SrTi2N3 in No. 71 by r²SCAN → volume 12.5 Å³ per atom
LiTlPo in No. 129 by r²SCAN+rVV10 → volume 29.7 Å³ per atom
TmRu3B2 in P6/mmm by r²SCAN → volume 12.9 Å³ per atom; vs measured: volume = 12.97 Å³/atom (diffraction)
RbCaTiBr6 in C2/c by r²SCAN+U+rVV10 → volume 35.5 Å³ per atom
Mg4Ni5Bi4 in No. 160 by r²SCAN → volume 18.6 Å³ per atom
Sr2UNpO6 in No. 14 by r²SCAN+U → volume 16.0 Å³ per atom
RbLiWS4 in No. 11 by r²SCAN+rVV10 → volume 26.5 Å³ per atom
BaLaBi in No. 139 by r²SCAN+rVV10 → volume 39.4 Å³ per atom
Ba8AgN2 in No. 12 by r²SCAN+rVV10 → volume 52.3 Å³ per atom
HgCoPu2O8 in No. 65 by r²SCAN+U → volume 13.4 Å³ per atom
YZr2 in No. 63 by r²SCAN → volume 26.2 Å³ per atom
BaRhIrP2 in I-4m2 by r²SCAN → volume 19.9 Å³ per atom
ScAu2Zn3 in P6/mmm by r²SCAN → volume 16.9 Å³ per atom
RbNaCa2Cl6 in No. 146 by r²SCAN+rVV10 → volume 28.2 Å³ per atom
PuTiI4 in No. 12 by r²SCAN+U+rVV10 → volume 37.7 Å³ per atom
LaYIr4 in No. 216 by r²SCAN → volume 18.5 Å³ per atom
Sc4CuAgGa2 in No. 166 by r²SCAN → volume 18.6 Å³ per atom
FeRh2Ir5 in No. 139 by r²SCAN → volume 13.9 Å³ per atom
Ni3Fe2Sb(PO4)6 in No. 146 by r²SCAN+U → volume 11.9 Å³ per atom
NaPu2Cl8 in C2/m by r²SCAN+rVV10 → volume 28.2 Å³ per atom
Zr3TaC4 in No. 65 by r²SCAN → volume 12.5 Å³ per atom
Na3Sc3NpSe8 in R-3m by r²SCAN+rVV10 → volume 24.6 Å³ per atom
W2MnFe3 in No. 166 by r²SCAN → volume 12.8 Å³ per atom
KCrP2S7 in No. 5 by r²SCAN → volume 24.0 Å³ per atom; vs measured: volume = 23.16 Å³/atom (diffraction)
S4At2O15 in No. 1 by r²SCAN+rVV10 → volume 14.3 Å³ per atom
HfO2 in No. 31 by r²SCAN → volume 11.2 Å³ per atom; vs measured: HfO2 (P21/c): volume = 11.53 Å³/atom (diffraction)
V3Al2C in No. 213 by r²SCAN → volume 12.2 Å³ per atom
VRhIr2 in No. 63 by r²SCAN → volume 13.7 Å³ per atom
KSrInCl6 in No. 163 by r²SCAN+rVV10 → volume 30.6 Å³ per atom
Cs2ReBr4Cl2 in No. 12 by r²SCAN+rVV10 → volume 31.9 Å³ per atom
Ti2FeRu3Rh2B2 in No. 10 by r²SCAN → volume 12.4 Å³ per atom
HfMoFe4 in No. 216 by r²SCAN → volume 13.8 Å³ per atom